DFT results

## Ti<sub>3</sub>CuZn<sub>2</sub> (P4mm)
PET-OMat-S (machine-learned potential) results
bulk modulus: 103 GPa

## Hf2BiN (P63/mmc)
PET-OMat-S (machine-learned potential) results
remark: doubtful: it relaxed to a cell whose proportions differ from the given one's by over 8%
shear modulus (Hill average): 33.44 GPa
Young's modulus (Hill average): 92.66 GPa
elastic constant C11: 196.2 GPa
elastic constant C12: 98.01 GPa
elastic constant C13: 120.9 GPa
elastic constant C33: 147.6 GPa

## Ba<sub>2</sub>CuAuO<sub>4</sub> (P4/mmm)
r²SCAN results
spin polarisation near the Fermi level: -60.20 %
largest spin moment on one atom: 0.177 μB

## Ca3SeC3 (Cmmm), +1.5% uniaxial strain along [010]
GGA-PBEsol results
lowest optical phonon at the zone centre (negative if imaginary): 48.83 cm⁻¹

## pyrite-type SiN<sub>2</sub>, ε_[111] = -2%, uniaxial
HSE results
theoretical band gap: 6.7 eV

## A15 Nb3Ge (Pm-3n), -0.75% uniaxial strain along [110]
r2SCAN+SOC results
volume: 17 Å³ per atom
experiment: unstrained Nb3Ge (Pm-3n): volume 17.25 Å³/atom (diffraction)

## Sn2Se2S (Pm)
optPBE-vdW results
formation energy: -0.4 eV per atom

## InAl<sub>5</sub>P<sub>6</sub> (P3m1)
GGA-PBEsol results
remark: without LO-TO splitting
highest zone-center phonon frequency: 468 cm⁻¹

## SrCaRu<sub>2</sub>Ge<sub>2</sub> (P4mm)
PBEsol+DMFT results
largest lasting moment of a d shell in the paramagnet: 0.022 μB
largest instantaneous moment of a d shell: 1.412 μB
mass enhancement of the quasiparticles: 1.083

## ZB InP, +3.6% [110]/[001] shear strain
PBE0-1/3 results
theoretical band gap: 2.4 eV
experiment: unstrained InP (zincblende, F-43m): band gap 1.42 eV (direct)

## HfRuIr<sub>6</sub> (P4/mmm)
HISS results
volume: 14 Å³ per atom

## Ta<sub>8</sub>Si<sub>3</sub>C (P-3m1)
HSE results
density of states within about 0.4 eV of the Fermi level: 0.359 states/eV per atom
highest zone-centre vibration of the computed cell: 531.6 cm⁻¹
energy of mixing from Ta2C and Ta2Si in the P-3m1 structure: 150.4 meV/atom

## BeZn<sub>3</sub>TeS<sub>3</sub> (R3m)
HSE12 results
mean electron effective mass: 0.27 electron masses

## HfPd<sub>6</sub>Zn (P4/mmm), +0.75% isotropic strain within the (001) plane
GGA-PBEsol results
volume: 15 Å³ per atom

## TiHfNbC<sub>3</sub> (Imm2)
r²SCAN results
formation energy: -1.0 eV per atom

## Cs<sub>2</sub>Rb<sub>2</sub>MgCd<sub>3</sub>P<sub>4</sub> (Fmm2)
r²SCAN results
hole mass (harmonic mean over directions): 0.591 m_e
highest zone-centre vibration of the computed cell: 278.4 cm⁻¹
energy of mixing from CsRbMg2P2 and CsRbCd2P2 in the P4mm structure: -3.493 meV/atom

## CdMg<sub>3</sub>O<sub>4</sub> (P-4m2)
PET-OMat-S (machine-learned potential) results
lowest optical phonon at the zone centre (negative if imaginary): 88.97 cm⁻¹

## Na3InI6 (R-3)
PET-OMAD-S (machine-learned potential) results
volume: 37 Å³ per atom

## AgCNSe (Pnnm), on the lattice of AgCNS
GW (G0W0 from HSE06) results
theoretical band gap: 3.7 eV

## Nb<sub>5</sub>In (P4/mmm), +3.6% isotropic strain within the (001) plane
GGA-PBEsol results
lowest optical phonon at the zone centre (negative if imaginary): 90.06 cm⁻¹

## Na<sub>2</sub>HfAs<sub>2</sub> (P-3m1)
PET-OMat-S (machine-learned potential) results
volume: 23 Å³ per atom

## YScB4 (P6/mmm)
HSE results
elastic constant C33: 390.8 GPa
elastic constant C44: 184.0 GPa
Poisson's ratio (Hill average): 0.117
longitudinal speed of sound in a polycrystal: 9.879 km/s
transverse speed of sound in a polycrystal: 6.504 km/s
elastic Debye temperature: 954.7 K

## KRhSe2 (R3m)
TASK results
mean electron effective mass: 0.48 electron masses

## LaZrNi<sub>4</sub>Ga<sub>2</sub> (P-6m2)
r²SCAN results
resistivity at 300 K: 41 μΩ cm

## RbScSe<sub>2</sub> (R-3m)
vdW-DF results
lowest optical phonon at the zone centre (negative if imaginary): 74.26 cm⁻¹

## K<sub>2</sub>TeBr<sub>4</sub>I<sub>2</sub> (I4/m), +1.5% isotropic strain within the (001) plane
TPSSh results
theoretical smallest direct gap: 2.741 eV

## Pt6ZnSb (Fm-3m)
r2SCAN+SOC results
volume: 16 Å³ per atom

## RaAuSeF (P4/nmm), -1% isotropic strain within the (110) plane
PET-MAD-S 1.6 (machine-learned potential) results
remark: without LO-TO splitting
highest zone-center phonon frequency: 234 cm⁻¹

## MgV<sub>2</sub>S<sub>6</sub> (C2/m), -1.5% isotropic strain within the (001) plane
HSE results
theoretical smallest direct gap: 1.591 eV

## WS<sub>2</sub> (R-3m)
r2SCAN+D3(BJ) results
volume: 18 Å³ per atom
experiment: WS2 (R3m): volume 17.74 Å³/atom (diffraction)

## Zn<sub>3</sub>Si<sub>5</sub> (R-3m), fixed Zn<sub>3</sub>Ga<sub>5</sub> cell
HSE results
theoretical band gap: 0.0 eV

## NbCr<sub>2</sub>C<sub>2</sub>N (Amm2)
r²SCAN results
formation energy: -0.3 eV per atom